First-principles data

ScBeSi₂ (space group P4/nmm) was studied in DFT (PBE), where its shear modulus equals 79 GPa and its modulus of elasticity equals 187 GPa.

Within r2SCAN+rVV10, KAuO (space group Cmcm) is found to have a magnetic moment of 0.00 μB/atom.

Within evGW0, CaMgZnN₂ (space group P3m1) is found to have a theoretical energy band gap of 2.73 eV. Measurements on CaMgZnN2 (alloy, P-3m1) find a band gap of 2.45 eV (300 K, band-to-band photoluminescence peak).

Eu₂CoGa₆ (space group Fm3̄m) was studied in DFT (PBE), where its average volume per atom equals 19.0 Å3/atom.

Cs₆OI₂ (space group Fm3̄m) was studied in r2SCAN+rVV10, where its magnetic moment equals 0.00 μB/atom.

Within r2SCAN+rVV10, Li₂HgSBr₂ (space group Cmc2₁) is found to have an average volume per atom of 25.1 Å3/atom.

BPS₄ (space group P4̄n2) was studied in r2SCANh, where its magnetic moment equals 0.00 μB/atom.

Within DFT (r2SCAN), HfF₄ (space group Pnma) is found to have an enthalpy of formation of -4.03 eV per atom. Experiment gives HfF4 (C2/c) a formation enthalpy of -1931.8 kJ/mol, or -4.0044 eV/atom (298 K).

MoCl₄ (space group P2/c) was studied in r2SCAN+U+rVV10, where its theoretical energy band gap equals 0.87 eV.

PbPtO₃ (space group P6₃) was studied in hybrid DFT (HSE06), where its enthalpy of formation equals -0.66 eV per atom.

LiScS2 (space group Cm) was studied in DFT (r2SCAN), where its theoretical density equals 2.69 g/cm³, its decomposition energy ΔE_d (compound minus competing phases) equals 26 meV atom⁻¹ and its atomisation energy per atom equals 4.88 eV per atom.

Within DFT (r2SCAN), SrRu₃Ga₂ (space group P6/mmm) is found to have a magnetic moment of 0.49 μB/atom.

Within RPBE against the same mixture, Mg₃TeSe₂ (space group R3m) (compare: mixture) is found to have an energy above the competing-phase mixture (RPBE) of -14 meV atom⁻¹.

FeRhF₆ (space group R3̄) was studied in DFT (PBE), where its enthalpy of formation equals -1.84 eV per atom.

Within DFT (r2SCAN), Fe₅TiS₈ (space group R3̄m) is found to have a magnetic moment of 0.16 μB/atom.

LiLa₄AuO₈ (space group Cmmm) was studied in DFT (r2SCAN), where its theoretical density equals 7.13 g/cm³, its decomposition energy ΔE_d (compound minus competing phases) equals -25 meV atom⁻¹ and its atomisation energy per atom equals 6.08 eV per atom.

Within r2SCAN+rVV10, Mn2Cd4Sb2Te3 (space group P3m1) is found to have an average volume per atom of 31.2 Å3/atom.

Within r2SCAN+rVV10, MnOF (space group P2₁/m) is found to have an average volume per atom of 11.0 Å3/atom.

Within r2SCAN0, Mg₂BeF₆ (space group P312) is found to have an average volume per atom of 9.3 Å3/atom.

ThCoIrSi₂ (space group P4/nmm) was studied in DFT (r2SCAN), where its theoretical density equals 10.79 g/cm³, its decomposition energy ΔE_d (compound minus competing phases) equals 45 meV atom⁻¹, its atomisation energy per atom equals 6.33 eV per atom and its DOS at the Fermi level equals 0.57 per eV per atom.

Within DFT (r2SCAN), EuLuN2 (space group P4/mmm) is found to have a maximum on-site magnetic moment of 6.11 Bohr magnetons, a saturation magnetic polarisation J_s of 1.20 T, an absolute value of the spin polarization at E_F of 100 % and an energy change from FM to the most stable non-FM ordering of 6 meV per magnetic atom.

CaMn₂Sb₂ (space group I4₁md) was studied in DFT (r2SCAN), where its magnetic moment equals 0.00 μB/atom.

Gd₂Cu₉Al₈ (space group R3̄m) was studied in DFT (r2SCAN), where its theoretical energy band gap equals 0.00 eV.

Within r2SCAN+rVV10, Cu₃NbS₄ (space group Fmm2) is found to have an enthalpy of formation of -0.67 eV per atom.